Calculated properties

Calculations on ordered Hf₀.₅Zr₀.₅O₂ in Pban with MACE-MPA-0 (machine-learned potential) yield a volume of 11.5 Å³/atom. With PET-MAD-S 1.6 (machine-learned potential), we obtain for C1 Ge1 Si2 in R3m a volume of 15.1 Å³/atom. With PBE, we obtain for Ni1 Pd1 Si2 in P2₁ a volume of 13.1 Å³/atom. With MACE-MPA-0 (machine-learned potential), we obtain for Cd2 O8 Ti3 in R3̄m a volume of 13.3 Å³/atom. As measured, PbS (Fm-3m) has a volume of 26.06 Å³/atom (250 K, diffraction). Calculations on B1 lead sulphide with PBEsol yield a volume of 25.7 Å³/atom. Calculations on Zr3Cu2Pd2Si2 in Amm2 with SevenNet-l3i5 (machine-learned potential) yield a volume of 16.4 Å³/atom. Calculations on Mg2SnSiN4 in I-4 with PBE yield a volume of 12.5 Å³/atom. With Stillinger-Weber (force field), we obtain for Cd2 Hg2 Te5 Zn1 in R3m a volume of 32.6 Å³/atom. With PBE+D3(BJ), we obtain for Mo1 Re1 S4 in C2/m a volume of 17.0 Å³/atom. Calculations on InTiAs2 in P3m1 with PBE yield a volume of 27.0 Å³/atom. With PBE+D3(BJ), we obtain for As3 P4 Sb1 in P1 a volume of 20.5 Å³/atom. Calculations on C1 Hf6 N5 in C2/m with PBEsol yield a volume of 11.5 Å³/atom. Calculations on Co2 Fe3 Ni2 W1 in Cmm2 with PBEsol yield a volume of 11.1 Å³/atom. In experiments on SiO2 (C2221), the volume is 15.08 Å³/atom (diffraction). With r2SCAN, we obtain for SiO2 in C2221 a volume of 14.9 Å³/atom. Calculations on C2 Ti1 V1 in P4/mmm with PBEsol yield a volume of 9.3 Å³/atom. In the lab, Sb2AsS2 (C2/m) shows a volume of 24.04 Å³/atom (diffraction). Calculations on Sb2AsS2 in C2/m with PBEsol yield a volume of 23.2 Å³/atom. Calculations on Co1 Fe2 Ni1 in Pmmm with PBE yield a volume of 11.3 Å³/atom. Calculations on ordered In₀.₅Al₀.₅P in Cm with r2SCAN yield a volume of 22.9 Å³/atom. With PBE, we obtain for Cl6 K1 Rb1 Sr2 in Cmmm a volume of 34.6 Å³/atom. With PBE, we obtain for Cd2 Ni3 Sn2 in C2/m a volume of 18.4 Å³/atom. Calculations on CdMg3Zn2O6 in P1 with MACE-MPA-0 (machine-learned potential) yield a volume of 12.9 Å³/atom. Calculations on Cu2 O5 Se1 in C2/m with PBE yield a volume of 13.4 Å³/atom. Calculations on ordered Ge₀.₅Si₀.₅O₂ in Cmmm with PBEsol yield a volume of 8.6 Å³/atom. Calculations on Hf1 Nb1 Si12 Ta4 in I222 with PBEsol yield a volume of 14.5 Å³/atom. As measured, Cl6 Cs2 Ta1 (Fm-3m) has a volume of 30.10 Å³/atom (200 K, diffraction). With PET-OMat-S (machine-learned potential), we obtain for Cl6 Cs2 Ta1 in Fm3̄m a volume of 33.4 Å³/atom. With PBEsol, we obtain for Al1 As2 Ga2 P1 in C2 a volume of 21.9 Å³/atom. Calculations on Ga1 In2 N3 in Cmc2₁ with PET-OMat-S (machine-learned potential) yield a volume of 14.5 Å³/atom. With PBE, we obtain for Pb1 S1 Sn1 Te1 in R3m a volume of 30.4 Å³/atom. Calculations on Ni2Au3Al3 in P4mm with r2SCAN yield a volume of 14.5 Å³/atom. Calculations on Mn3 S2 Se1 in Immm with PET-OMat-S (machine-learned potential) yield a volume of 16.9 Å³/atom. Calculations on KLaHf2O6 in Imm2 with SevenNet-0 (machine-learned potential) yield a volume of 13.9 Å³/atom. Calculations on WMo6 in C2/m with EAM (force field) yield a volume of 15.7 Å³/atom.